Simulation summary

karrooite (MgTi2O5) (Cmcm), (001) surface, 5.0 Å film; PW91; E_vac − E_VBM 6.0 eV
Hf₃S₄ (C2/m); DFT-PBEsol; mean atomic volume 19 Å^3/atom
Zn₂Sc₃GaO₈ (R3̄m); DFT-PBEsol; electron effective mass m* 0.31 m_0
HfZrTiN3 (P3m1), neutral N vacancy (next to 3 Hf and 3 Zr), 24-atom cell; DFT-PBEsol; density of states within about 0.4 eV of the Fermi energy 0.384 states/eV per atom
AlBN₂ (Pmc2₁), (010) slab, 5.0 Å thick; DFT-PBEsol; E_surf 2.8 J/m²
lautite (CuAsS), Te_S, substituted fraction x = 1/8; DFT (LDA) (remark: doubtful: it includes the strain energy of another functional's geometry); ΔE_sub 0.9 eV
Hf₂ZrTi₃H₆ (Pm); SevenNet-l3i5 (machine-learned potential); formation energy from the elements -0.4 eV/atom
ordered PdSe₀.₂₅S₁.₇₅ (R3); DFT-PBE; formation energy from the elements -0.2 eV/atom
ordered CdS₀.₅Se₀.₅ (P4̄m2), S_Se⁰, (001) biaxial strain ε = +3%, 32-atom cell, relative to the pure elements; PW91 (remark: doubtful: it includes the strain energy of another functional's geometry); formation energy E_f -0.2 eV
ordered In₀.₁₂₅Ga₀.₃₇₅Al₀.₅ (Pm); PET-OMat-S (machine-learned potential); formation energy from the elements 0.1 eV/atom
orthorhombic tridymite (SiO₂) (C222₁); DFT-PBE; mean atomic volume 16 Å^3/atom [measured: volume = 15.08 Å³/atom (diffraction)]
fluorite-type CoSi2 (Fm-3m), (110) surface, 9.4 Å film; DFT-PBEsol; density of states within about 0.2 eV of the Fermi energy 0.532 states/eV per atom
AlNbO4 (I-4m2); HSE03; theoretical width of the largest electronic gap close to E_F 2.795 eV; theoretical electronic gap between occupied and empty levels 2.795 eV
ordered Si₀.₅Ge₀.₄₃₇₅Sn₀.₀₆₂₅ (Cm), V_Si⁰ (site 2 of 8), 48-site supercell, all Δμ = 0 relative to the elemental phases; PET-OMat-S (machine-learned potential); formation energy E_f 0.6 eV
YAlN₂ (P3m1); DFT-PBEsol; a-axis lattice constant 3.185 Å; cell length c 15.42 Å
AuNiSn (I4/mmm), (001) slab, 6.3 Å thick; DFT-r2SCAN; density of states within about 0.2 eV of the Fermi energy 0.716 states/eV per atom
HgGeSb2 (R3m), (11-20) surface, 9.0 Å film; DFT-PBE (remark: doubtful: it includes the strain energy of another functional's geometry); E_surf 0.2 J/m²
RuCuAl₄ (P4/mmm), (101) slab, 13.4 Å thick; DFT-PBEsol; E_surf 1.4 J/m²
LiAg₃ (I4/mmm), (100) slab, 7.9 Å thick; DFT (LDA); work function φ 4.2 eV
Hf₂Sn₂S₅O₃ (Cm); DFT-r2SCAN; electron effective mass m* 0.34 m_0
BN (Fmm2), sheet, 2-layer-thick film; optB88-vdW; theoretical direct band gap 4.365 eV [measured: BN (hexagonal (h-BN), P63/mmc): smallest direct gap = 6.45 eV (film, doped, 300 K, photocurrent excitation spectroscopy)]
GeSe₂ (Fdd2), Sb_Ge (site 1 of 2), 16.7% Sb doping; WC; cell spin magnetic moment 1 Bohr magnetons; maximum local spin moment 0.283 Bohr magnetons
NbWGe₂Si₂ (C2/m); DFT-r2SCAN; a-axis lattice constant 8.765 Å; unit cell dimension b 3.297 Å; cell length c 6.615 Å; ρ 8.950 g/cm3; mean nearest-neighbour distance 2.668 Å; angle β between the conventional lattice vectors a and c 111.8 deg
Hg₃S₂Se (Cm), (010) slab, 19.0 Å thick; r²SCAN+SOC (remark: doubtful: it includes the strain energy of another functional's geometry); E_surf 0.2 J/m²
ilmenite-type LiAsO₃ (R3̄), V_As⁰, periodic cell with 40 atoms; DFT (LDA); cell spin magnetic moment 5.001 Bohr magnetons; maximum local spin moment 0.536 Bohr magnetons
Si₅C (I4̄m2), B_C, substituted fraction x = 1/5; LAK (remark: doubtful: it includes the strain energy of another functional's geometry); ΔE_sub -0.5 eV
chalcopyrite MgSiAs₂, (110) slab, 4.2 Å thick; DFT-r2SCAN; EA 4.2 eV
In2SeS, sheet; RPBE (remark: doubtful); E_vac − E_VBM 6.2 eV
FePtPd₂Ni₂ (C2), (100) slab, 8.7 Å thick; DFT-r2SCAN; density of states within about 0.2 eV of the Fermi energy 0.832 states/eV per atom; spin polarization P close to the Fermi level -66.80 %; maximum local spin moment 3.377 Bohr magnetons
ordered Sn₀.₅Ge₀.₅ (Pmma), (100) slab, slab thickness 8.6 Å, H-passivated; DFT-PBEsol; slab thickness between the outermost non-H nuclei 6.527 Å; smallest separation between two non-hydrogen atoms 2.451 Å
AuInSn₂ (P4/mmm), (110) slab, 9.7 Å thick; DFT-PBE (remark: doubtful); density of states within about 0.2 eV of the Fermi energy 0.445 states/eV per atom
CoCu₂ (C2/m); DFT-r2SCAN; density of states within about 0.2 eV of the Fermi energy 0.560 states/eV per atom; spin polarization P close to the Fermi level -49.63 %; maximum local spin moment 1.863 Bohr magnetons